Computed values

formula, symmetry, system, functional, remark, magnetic moment [μB per atom], measured
Mg2NiCu, P63mc, -, PBE, -, 0.0, -
MnTe, Fm-3m, spins ferromagnetic, PBE, -, 2.3, -
Cu1 O1 Te1 V1, P4/nmm, -, MS2, -, 0.5, -
TiPtSe2Te2, P-3m1, at 2 GPa, WC, -, 0.0, -
CrNbO2S2, Cmmm, -, LDA, -, 0.5, -
MoCo2, Fd-3m, -, PBE, -, 0.5, -
bcc Fe, Im-3m, started as Fmmm, LDA, -, 2.2, saturation moment per atom = 2.22 μB (magnetization)
GdPt4In, F-43m, -, WC, -, 1.2, -
Ca1 Mn2 Pb2, I4/mmm, spins alternating (100) planes, r2SCAN+rVV10, -, 0.0, -
H5 Mn4, P-42m, on the lattice of Ti4H5, LDA, -, 1.4, -
manganese(II) selenide, -, atomically thin sheet, LDA, not the ground state, 0.6, -
Al2 Co1 Ir1, P2_1, -, PBE, -, 0.1, -
barium manganite, P6_3mc, -, PBE, -, 0.6, -
Cr1 Mn1 O8 V2, C2/m, -, PBE, -, 0.6, -
Ti2CrMoAl12, P4/mmm, +0.75% uniaxial strain along [100], PBEsol, -, 0.1, -
AgMoP2Se6, C2, -, PBEsol, -, 0.3, -
Co1 Ni3 W8, Pm-3m, -, PBE, -, 0.2, -
VO2, Pmc21, at 3 GPa, LDA, "not the ground state; doubtful: the cells may differ in a second way, such as a distortion that only some of them made, so their differences needn't come from the stated change", 0.0, -
La2NiAlO6, P4/mmm, at 5 GPa, PBE, doubtful, 0.0, -
dinickel germanide, P6_3/mmc, on the lattice of Ni2In, rev-vdW-DF2, -, 0.0, -
Cr1 Ga4, C2/m, -, r²SCAN, -, 0.0, -
Fe2 Ni1, Cmmm, -, PBEsol, -, 2.0, -
Mn2Co4GaSn, R-3m, -, PBEsol, -, 1.1, -
manganese thiochromite, C2/m, +2.4% uniaxial strain along [010], PBEsol, -, 0.2, "unstrained MnCr2S4 (Fd-3m): saturation moment per atom = 0.1857 μB (powder, 4.2 K, magnetisation)"